Computed values

antifluorite Na$_2$S was studied in rVV10, where its polycrystalline shear modulus G equals 18.5 GPa, its effective isotropic Young modulus Y equals 46.2 GPa, its polycrystalline Poisson's ratio ν equals 0.246, its elastic stiffness coefficient c$_{11}$ equals 55.9 GPa, its elastic stiffness coefficient c$_{12}$ equals 17.6 GPa and its elastic stiffness coefficient c$_{13}$ equals 17.6 GPa. As measured, it has a C11 of 81.4 GPa (antifluorite) and a C12 of 33.4 GPa (antifluorite).
Within SCAN, NaNO$_2$ (#44) is found to have a polycrystalline shear modulus G of 13.8 GPa, an effective isotropic Young modulus Y of 36.3 GPa, a polycrystalline Poisson's ratio ν of 0.312, an elastic stiffness coefficient c$_{11}$ of 36.3 GPa, an elastic stiffness coefficient c$_{12}$ of 26.2 GPa and an elastic stiffness coefficient c$_{13}$ of 12.4 GPa.
Be4Si2O7(OH)2 (Cmc21) was studied in PBE, where its polycrystalline shear modulus G equals 72.8 GPa, its effective isotropic Young modulus Y equals 164 GPa, its polycrystalline Poisson's ratio ν equals 0.126, its elastic stiffness coefficient c$_{11}$ equals 220 GPa, its elastic stiffness coefficient c$_{12}$ equals 13.6 GPa and its elastic stiffness coefficient c$_{13}$ equals 26.2 GPa.
paraguanajuatite (Bi$_2$Se$_3$) was studied in LDA, where its polycrystalline shear modulus G equals 26.1 GPa, its effective isotropic Young modulus Y equals 65.5 GPa, its polycrystalline Poisson's ratio ν equals 0.253, its elastic stiffness coefficient c$_{11}$ equals 94.2 GPa, its elastic stiffness coefficient c$_{12}$ equals 26.9 GPa and its elastic stiffness coefficient c$_{13}$ equals 29.4 GPa. When Bi2Se3 (R-3m) is measured, the Young's modulus is 110.2 GPa (Se-deficient, Bi-rich, c-axis-oriented film on InP(111), nanoindentation).
chalcopyrite-type ZnGeP$_2$ was studied in PBE0, where its polycrystalline shear modulus G equals 54.3 GPa, its effective isotropic Young modulus Y equals 134 GPa, its polycrystalline Poisson's ratio ν equals 0.236, its elastic stiffness coefficient c$_{11}$ equals 135 GPa, its elastic stiffness coefficient c$_{12}$ equals 57.3 GPa and its elastic stiffness coefficient c$_{13}$ equals 60.4 GPa.
Within vdW-DF3-opt2, monoclinic CuMnO$_2$ is found to have a polycrystalline shear modulus G of 41.3 GPa, an effective isotropic Young modulus Y of 111 GPa, a polycrystalline Poisson's ratio ν of 0.350, an elastic stiffness coefficient c$_{11}$ of 119 GPa, an elastic stiffness coefficient c$_{12}$ of 63.5 GPa and an elastic stiffness coefficient c$_{13}$ of 89.2 GPa.
CsSCN (#62) was studied in MS2, where its polycrystalline shear modulus G equals 4.20 GPa, its effective isotropic Young modulus Y equals 11.3 GPa, its polycrystalline Poisson's ratio ν equals 0.345, its elastic stiffness coefficient c$_{11}$ equals 18.6 GPa, its elastic stiffness coefficient c$_{12}$ equals 6.1 GPa and its elastic stiffness coefficient c$_{13}$ equals 12.9 GPa.
chalcopyrite-type ZnSiP$_2$ was studied in r2SCAN, where its polycrystalline shear modulus G equals 60.3 GPa, its effective isotropic Young modulus Y equals 149 GPa, its polycrystalline Poisson's ratio ν equals 0.235, its elastic stiffness coefficient c$_{11}$ equals 150 GPa, its elastic stiffness coefficient c$_{12}$ equals 62.1 GPa and its elastic stiffness coefficient c$_{13}$ equals 68.1 GPa.
rocksalt NaBr was studied in B3LYP, where its polycrystalline shear modulus G equals 11.4 GPa, its effective isotropic Young modulus Y equals 28.6 GPa, its polycrystalline Poisson's ratio ν equals 0.253, its elastic stiffness coefficient c$_{11}$ equals 36.4 GPa, its elastic stiffness coefficient c$_{12}$ equals 10.7 GPa and its elastic stiffness coefficient c$_{13}$ equals 10.7 GPa. As measured, it has a shear modulus of 11.6 GPa, a Young's modulus of 29.26 GPa (NaCl structure, polycrystal, 298 K, Voigt-Reuss-Hill average of single-crystal constants, from single-crystal elastic constants), a Poisson's ratio of 0.267 (rock salt, 300 K, Hill average of single-crystal constants, ultrasonic pulse), a C11 of 40 GPa (cubic, single crystal, 298 K) and a C12 of 9.7 GPa (rock-salt, single crystal, 293 K).
Within rev-vdW-DF2, Be (P63/mmc) is found to have a polycrystalline shear modulus G of 157 GPa, an effective isotropic Young modulus Y of 329 GPa, a polycrystalline Poisson's ratio ν of 0.0493, an elastic stiffness coefficient c$_{11}$ of 306 GPa, an elastic stiffness coefficient c$_{12}$ of 25.0 GPa and an elastic stiffness coefficient c$_{13}$ of 13.7 GPa. In experiments on Be (P63/mmc), the shear modulus is 136 GPa (hcp), the Young's modulus is 300 GPa (bulk), the Poisson's ratio is 0.05 (hexagonal), the C11 is 292.3 GPa (single crystal, 298 K, adiabatic), the C12 is 26.7 GPa (hcp, single crystal, 298 K) and the C13 is 14 GPa (hcp, single crystal, 298 K).
Be$_4$B (#129) was studied in LAK, where its polycrystalline shear modulus G equals 163 GPa, its effective isotropic Young modulus Y equals 354 GPa, its polycrystalline Poisson's ratio ν equals 0.0857, its elastic stiffness coefficient c$_{11}$ equals 394 GPa, its elastic stiffness coefficient c$_{12}$ equals -18.9 GPa and its elastic stiffness coefficient c$_{13}$ equals 51.0 GPa. As measured, Be4B (P4/nmm) has a shear modulus of 135 GPa (ceramic, contains BeO and BeB2 impurities and some porosity) and a Poisson's ratio of 0.094 (ceramic, 1.5% voids).
cubic Y$_2$O$_3$ (#206) was studied in vdW-DF3-opt2, where its polycrystalline shear modulus G equals 65.1 GPa, its effective isotropic Young modulus Y equals 170 GPa, its polycrystalline Poisson's ratio ν equals 0.306, its elastic stiffness coefficient c$_{11}$ equals 216 GPa, its elastic stiffness coefficient c$_{12}$ equals 111 GPa and its elastic stiffness coefficient c$_{13}$ equals 111 GPa. Measurements on it find a shear modulus of 67 GPa, a Young's modulus of 173 GPa (cubic), a Poisson's ratio of 0.3 (cubic, 293 to 1273 K), a C11 of 223.6 GPa (single crystal, 295 K, Brillouin spectroscopy) and a C12 of 112.4 GPa (single crystal, 295 K, Brillouin spectroscopy).
Within rVV10, cubic RbCaF$_3$ is found to have a polycrystalline shear modulus G of 28.8 GPa, an effective isotropic Young modulus Y of 73.3 GPa, a polycrystalline Poisson's ratio ν of 0.274, an elastic stiffness coefficient c$_{11}$ of 118 GPa, an elastic stiffness coefficient c$_{12}$ of 21.8 GPa and an elastic stiffness coefficient c$_{13}$ of 21.8 GPa. In experiments on it, the shear modulus is 27.28 GPa (perovskite, 298 K, Hill average of measured single-crystal constants, ultrasonic pulse) and the Poisson's ratio is 0.27 (cubic perovskite, 298 K, Hill average of measured single-crystal elastic constants, ultrasonic pulse).
NaMnF$_3$ (#62) was studied in r2SCAN, where its polycrystalline shear modulus G equals 28.8 GPa, its effective isotropic Young modulus Y equals 75.7 GPa, its polycrystalline Poisson's ratio ν equals 0.314, its elastic stiffness coefficient c$_{12}$ equals 44.6 GPa, its elastic stiffness coefficient c$_{13}$ equals 54.4 GPa and its elastic stiffness coefficient c$_{33}$ equals 97.5 GPa.
Within vdW-DF2, B2 RuAl (Pm-3m) is found to have a polycrystalline shear modulus G of 87.9 GPa, an effective isotropic Young modulus Y of 226 GPa, a polycrystalline Poisson's ratio ν of 0.286, an elastic stiffness coefficient c$_{11}$ of 275 GPa, an elastic stiffness coefficient c$_{12}$ of 127 GPa and an elastic stiffness coefficient c$_{13}$ of 127 GPa. Experimentally, it has a shear modulus of 106 GPa (polycrystal, experimental column of Table 8), a Young's modulus of 267 GPa (B2) and a Poisson's ratio of 0.28 (polycrystal, experimental column of Table 8).
tetragonal WSi$_2$ was studied in r2SCAN, where its polycrystalline shear modulus G equals 208 GPa, its effective isotropic Young modulus Y equals 482 GPa, its polycrystalline Poisson's ratio ν equals 0.158, its elastic stiffness coefficient c$_{11}$ equals 452 GPa, its elastic stiffness coefficient c$_{12}$ equals 120 GPa and its elastic stiffness coefficient c$_{13}$ equals 98.8 GPa. In the lab, it shows a shear modulus of 204 GPa, a Young's modulus of 438 GPa (tetragonal), a Poisson's ratio of 0.14, a C11 of 442.8 GPa, a C12 of 121.7 GPa and a C13 of 81 GPa.
rocksalt SrO was studied in optB88-vdW, where its polycrystalline shear modulus G equals 59.1 GPa, its effective isotropic Young modulus Y equals 146 GPa, its polycrystalline Poisson's ratio ν equals 0.235, its elastic stiffness coefficient c$_{11}$ equals 183 GPa, its elastic stiffness coefficient c$_{12}$ equals 46.6 GPa and its elastic stiffness coefficient c$_{13}$ equals 46.6 GPa. Experiment gives it a shear modulus of 58.7 GPa, a Young's modulus of 143 GPa (cubic, 293 K, polycrystal average from single-crystal data), a Poisson's ratio of 0.21, a C11 of 160.1 GPa (rock salt, single crystal) and a C12 of 45 GPa (NaCl type, single crystal, 298 K).
Within vdW-DF2, Fe2P (P-62m) is found to have a polycrystalline shear modulus G of 72.4 GPa, an effective isotropic Young modulus Y of 190 GPa, a polycrystalline Poisson's ratio ν of 0.313, an elastic stiffness coefficient c$_{11}$ of 272 GPa, an elastic stiffness coefficient c$_{12}$ of 125 GPa and an elastic stiffness coefficient c$_{13}$ of 121 GPa.
Within r2SCAN+rVV10, A15 V$_3$Ge is found to have a polycrystalline shear modulus G of 67.7 GPa, an effective isotropic Young modulus Y of 183 GPa, a polycrystalline Poisson's ratio ν of 0.349, an elastic stiffness coefficient c$_{11}$ of 302 GPa, an elastic stiffness coefficient c$_{12}$ of 151 GPa and an elastic stiffness coefficient c$_{13}$ of 151 GPa. In the lab, it shows a C11 of 297 GPa and a C12 of 113.3 GPa (A15, single crystal, 77 K).
Cs$_2$W$_3$O$_9$(TeO$_3$) (#173) was studied in vdW-DF3-opt2, where its polycrystalline shear modulus G equals 32.8 GPa, its effective isotropic Young modulus Y equals 83.2 GPa, its polycrystalline Poisson's ratio ν equals 0.269, its elastic stiffness coefficient c$_{11}$ equals 163 GPa, its elastic stiffness coefficient c$_{12}$ equals 61.5 GPa and its elastic stiffness coefficient c$_{13}$ equals 32.0 GPa.
Within revTPSS, antiferroelectric KCN is found to have a polycrystalline shear modulus G of 5.49 GPa, an effective isotropic Young modulus Y of 14.6 GPa and a polycrystalline Poisson's ratio ν of 0.332.
B$_4$C (#8) was studied in vdW-DF-cx, where its polycrystalline shear modulus G equals 195 GPa, its effective isotropic Young modulus Y equals 459 GPa and its polycrystalline Poisson's ratio ν equals 0.178. Measurements on B4C (R-3m) find a Poisson's ratio of 0.18 (ceramic, hot-pressed, 99.5% dense). Measurements on B4C (phase not stated) find a shear modulus of 190 GPa (ceramic, 298 K, dense single-phase). Measurements on B4C (rhombohedral, R-3m) find a Young's modulus of 450 GPa (293 K).
Within MS2, La2Zr2O7 (Fd-3m) is found to have a polycrystalline shear modulus G of 88.2 GPa, an effective isotropic Young modulus Y of 225 GPa, a polycrystalline Poisson's ratio ν of 0.276, an elastic stiffness coefficient c$_{11}$ of 279 GPa, an elastic stiffness coefficient c$_{12}$ of 112 GPa and an elastic stiffness coefficient c$_{13}$ of 112 GPa. As measured, La2Zr2O7 (Fd-3m) has a shear modulus of 94.2 GPa (pyrochlore, ceramic, 298 K, fully dense value, ultrasonic pulse-echo), a Young's modulus of 236.2 GPa (polycrystal, 95.5% dense, pulse-echo) and a Poisson's ratio of 0.28.
Within r2SCAN+rVV10, Cu is found to have a polycrystalline shear modulus G of 60.5 GPa, an effective isotropic Young modulus Y of 162 GPa, a polycrystalline Poisson's ratio ν of 0.342, an elastic stiffness coefficient c$_{11}$ of 212 GPa, an elastic stiffness coefficient c$_{12}$ of 152 GPa and an elastic stiffness coefficient c$_{13}$ of 152 GPa. When it is measured, the shear modulus is 44 GPa (approximate), the Young's modulus is 125 GPa (annealed), the Poisson's ratio is 0.35 (annealed), the C11 is 170 GPa (fcc) and the C12 is 123 GPa (fcc, single crystal, 298 K).